Crystal & Symmetry & Functional & V/N [Å³/atom] & measured \\
\hline
aluminum carbide Al4C3 & C2/m, #12 & PET-OMat-S (machine-learned potential) & 11.7 & Al4C3 (R3m): volume 11.39 Å³/atom (diffraction) \\
intermetallic SrCa3Pt2Pd & R3m, #160 & vdW-DF-C09 & 23.8 & - \\
W2SnTe4Se2 & P1, #1 & rev-vdW-DF2 & 26.9 & - \\
BaLuAgS3 & Cmcm & DFT-PBEsol & 22.9 & - \\
niobium carbide Nb3C2 & R-3c, #167 & DFT-PBEsol & 12.7 & - \\
zirconium cobalt silicide ZrCoSi & Cmcm, #63 & r2SCAN+rVV10 & 14.5 & - \\
GeGaBiSe & P3m1, #156 & rev-vdW-DF2 & 28.3 & - \\
Mo2SeS3 & Pm, #6 & rev-vdW-DF2 & 18.4 & - \\
HfBC & P-6m2 & DFT-r2SCAN & 9.4 & - \\
Mg3Ag2Ga4Al2 & P-3m1 & DFT-PBEsol & 18.6 & - \\
intermetallic Mo6CuPt & Pm-3, #200 & DFT-HSE06 & 14.9 & - \\
yttrium nickel germanide Y2NiGe2 & C2/m, #12 & PET-OMat-S (machine-learned potential) & 19.9 & - \\
Ni5GeS2 & I4/mmm, #139 & DFT (LDA) & 12.7 & - \\
CoAsS & Pca21 & r2SCAN+rVV10 & 14.2 & volume 14.49 Å³/atom (diffraction) \\
calcium manganese nickel phosphide CaMnNiP2 & I-4m2, #119 & MACE-MPA-0 (machine-learned potential) & 14.9 & - \\
LiSb3O4Cl2 & Amm2, #38 & DFT-HSE06 & 16.5 & - \\